tetragonal Ba24 Ni1 O40 Sn7(100) (space group I-4) was studied in DFT-r2SCAN, where its work function equals 3.37 eV.
hexagonal digallium trisulfide was studied in DFT-r2SCAN, where its formation energy equals -0.81 eV/atom. In experiments on Ga2S3 (Cc), the formation enthalpy is -516 kJ/mol, or -1.07 eV/atom (298 K, thermochemical tables).
tetragonal Co1 Fe6 Ge1 (space group I4/mmm) was studied in DFT-r2SCAN, where its magnetic moment equals 2.25 μB/atom.
orthorhombic Mg1 O5 Zr2 (space group Cmcm) was studied in r²SCAN+U, scaled to measurement, where its energy of Mn²⁺'s emission from r2SCAN+U equals 1.89 eV.
monoclinic O6 Sc3 Y1 (space group P2_1/m) (start: r²SCAN) was studied in G0W0 from r²SCAN, where its least direct gap by G0W0 from r2SCAN equals 4.91 eV and its excess of the least direct gap over the band gap by G0W0 from r2SCAN equals 0.00 eV.
cubic ordered In0.25Ga0.75Sb(210) (space group P-43m) was studied in r²SCAN+rVV10, where its surface energy equals 0.76 J/m2.
A neutral Se vacancy in Cu2InBSe4 (space group I-4) was studied in DFT-r2SCAN, where its change of the net moment by a vacancy equals 0.00 μB.
Within DFT-r2SCAN, orthorhombic O1 Tl1 Zr3(021) (space group Cmcm) is found to have a surface energy of 1.47 J/m2.
Within DFT-r2SCAN, orthorhombic Ba2 Ce2 O5 (space group Pbam) is found to have a shear modulus of 30 GPa and a Young's modulus of 80 GPa.
Within DFT-r2SCAN, monoclinic Os1 Sb1 Se1 (space group P2_1/c) is found to have a magnetic moment of 0.00 μB/atom.
Within DFT-HSE06, BaNb2O6 (space group C2221) is found to have a formation energy of -2.95 eV/atom.
Bi16FeSn15O56 (space group P-1) was studied in DFT-r2SCAN, where its largest atomic moment equals 1.71 μB and its magnetisation equals 0.02 T.
Sr2AlO3Br (space group P21/c) was studied in an estimate of Ce³⁺'s light (r²SCAN+U ΔSCF and a learned potential's force constants, scaled to measurement), where its estimated energy of Ce³⁺'s 5d-4f emission equals 3.05 eV.
Within revTPSS, FeGe2 (space group I4/mcm) is found to have a density of 8.11 g/cm³ and a states at Fermi level of 0.26 per eV per atom. As measured, it has a density of 7.7 g/cm³ (tetragonal).
Within r²SCAN+rVV10, MgBe2Se3 (space group Cc) is found to have a theoretical least direct gap of 3.37 eV.
hexagonal disodium carbonate was studied in DFT-HSE06, where its theoretical least direct gap equals 5.25 eV.
Within DFT-r2SCAN, ScHf3N4 (space group Pm-3m) is found to have a surface energy of the lowest termination of the easiest face of 1.65 J/m² and a work function of the lowest termination of the easiest face of 1.89 eV.
Within DFT-r2SCAN, a dilute Bi solute in Hf6CN5 (space group C2/m) is found to have a heat of solution of Bi of 5.70 eV, a heat of solution of Bi at saturation of 5.70 eV and a change of volume by one atom of Bi of 9.2 Å³.
Within DD-RSH-CAM with spin-orbit coupling, InSbSe (space group Pm) is found to have a theoretical band gap of 1.45 eV.
Within DFT-PBEsol, monoclinic Ba1 Cu10 P4 (space group C2/m) is found to have a volume of 13.8 Å³/atom.
Within r²SCAN+rVV10, rhombohedral antimony(III) selenide (space group R-3m) is found to have a theoretical least direct gap of 0.15 eV and a theoretical band gap with spin-orbit coupling of 0.00 eV. Measurements on Sb2Se3 (phase not stated) find a smallest direct gap of 1.17 eV (polycrystal, stoichiometric) and a band gap of 1.2 eV (direct, approximate value).
Hf4MoC3N2 (space group R-3m) was studied in DFT-HSE06, where its theoretical band gap equals 0.00 eV.
Within the study of doping limits (r²SCAN, against HSE06's band edges), orthorhombic Bi1 Ca1 Li1 (space group Pnma) is found to have a n-type doping limit below the conduction-band bottom of -0.235 eV and a p-type doping limit above the valence-band top of -1.04 eV.
Within DD-r²SCANH with spin-orbit coupling, hexagonal B1 O3 Sb1 Sr3 (space group P6_3/mmc) is found to have a theoretical band gap of 3.42 eV.